K2Na4I5Cl [C2/m]
functional: DSH
computed smallest direct gap: 5.881 eV

Sn2PtS3Se3 [P3m1], -0.5% uniaxial strain along [1-100]
functional: HSE06+D3
computed smallest direct gap: 1.951 eV
E_strain: 0.247 meV/atom
applied uniaxial stress (σ > 0 for tension): -0.648 GPa

PNO [Cc]
functional: DD-r2SCANH
computed smallest direct gap: 9.021 eV

BiInCs2I6 [R3], applied [1-100]–[0001] shear of +0.75%
functional: optB88-vdW
computed smallest direct gap: 0.549 eV

TiSiC2 [P6_3mc], applied [0001]–[11-20] shear of +2.4%
functional: DFT-PBEsol
computed smallest direct gap: 1.009 eV

CH4N2Se [P-42_1m], biaxially strained by +2% in the (001) plane
functional: HSE06+D3
computed smallest direct gap: 4.749 eV
harmonic mean of the directional hole effective masses: 2.356 m₀

Au3PSe4 [Pmn2_1]
functional: SOGGA11-X
computed smallest direct gap: 2.395 eV

Cr4SnS8 [F-43m], spins tetrahedral
functional: DFT-HSE06
computed smallest direct gap: 0.661 eV
maximum spin magnetic moment on a single atom: 2.908 Bohr magnetons

rutile SnO2 [P42/mnm], -1.5% biaxial strain in the (100) plane
functional: DFT-PBEsol
computed smallest direct gap: 1.112 eV
experimental value: unstrained SnO2 (P42/mnm): band gap = 3.5 eV (approximate)

ordered Ga0.375Al0.625N [Pm], Pm ordering, 58% unlike pairs
functional: r2SCAN+D3(BJ)
computed smallest direct gap: 3.959 eV

C5H8NO3PS [P2_1/c]
functional: r2SCAN+D4
computed smallest direct gap: 2.726 eV

chalcopyrite SnCdP2 [I-42d]
functional: HSEsol
computed smallest direct gap: 1.095 eV
experimental value: band gap = 1.17 eV (chalcopyrite, 298 K, direct)

PbGe2Si5 [Pmm2], uniaxially strained by +1.2% along [001]
functional: DFT-HSE06
computed smallest direct gap: 0.771 eV

ZrAg2Sr2Se4S [Cm]
functional: DFT-HSE06
computed smallest direct gap: 1.250 eV

ordered Hg0.4Zn0.6S [R3m], uniaxially strained by -2% along [1-100]
functional: DFT-HSE06
computed smallest direct gap: 1.561 eV
E_strain: 1.913 meV/atom
applied uniaxial stress (σ > 0 for tension): -1.321 GPa

WMoO6, sheet
functional: SCAN
computed smallest direct gap: 2.587 eV

Ag2HfCl6 [R-3]
functional: HSE06+D3(BJ)
computed smallest direct gap: 4.711 eV

ordered NaIn0.5Ga0.5S2 [Amm2]
functional: DFT-HSE06
computed smallest direct gap: 2.677 eV

AuKSe2O8 [P-1]
functional: DFT-HSE06
computed smallest direct gap: 3.940 eV
optical transition energy (median): 9.309 eV

Sn2BiScPb2O9 [Cmmm]
functional: DFT-PBEsol
computed smallest direct gap: 2.072 eV

OCl2 [I41/amd], at 0.5 GPa
functional: PBEsol+D3
computed smallest direct gap: 0.994 eV

GaAgS2 [R-3m], applied [11-20]–[1-100] shear of +0.75%
functional: HISS
computed smallest direct gap: 2.793 eV
experimental value: unstrained GaAgS2 (I-42d): band gap = 2.73 eV

BiIrS [P2_13], uniaxially strained by -3.6% along [001]
functional: DD-r2SCANH
computed smallest direct gap: 1.514 eV

Zn2SiO4-V [Imma], biaxially strained by -2.4% in the (100) plane
functional: DFT-HSE06
computed smallest direct gap: 4.562 eV
experimental value: unstrained Zn2SiO4 (willemite, R-3): band gap = 5.4 eV

LaClAt2 [R3m]
functional: HSE06+D3
computed smallest direct gap: 2.993 eV
Voigt–Reuss–Hill shear modulus: 5.74 GPa
Hill-averaged Young's modulus: 15.24 GPa
C11: 45.57 GPa
C12: 32.97 GPa
C13: 3.91 GPa

C6H14Cl2N2O2Zn [P-1], at 3 GPa
functional: DFT (LDA)
computed smallest direct gap: 4.052 eV

Hf7Mg2O16 [R-3]
functional: DFT-HSE06
computed smallest direct gap: 5.237 eV

BSe [R-3m]
functional: HSE12s
computed smallest direct gap: 4.001 eV

SnZnTl2Se4 [I-42m]
functional: DFT-PBEsol
computed smallest direct gap: 0.269 eV

Cs2TlCl5 [I4mm], -0.75% uniaxial strain along [110]
functional: r2SCAN0
computed smallest direct gap: 4.618 eV
E_strain: 0.108 meV/atom
applied uniaxial stress (σ > 0 for tension): -0.079 GPa

C6H8N2O2 [P2_1/c], biaxially strained by -2% in the (010) plane
functional: r2SCAN0
computed smallest direct gap: 4.145 eV

CaK2Br4 [I4/mmm]
functional: rMS-RPBEl
computed smallest direct gap: 4.928 eV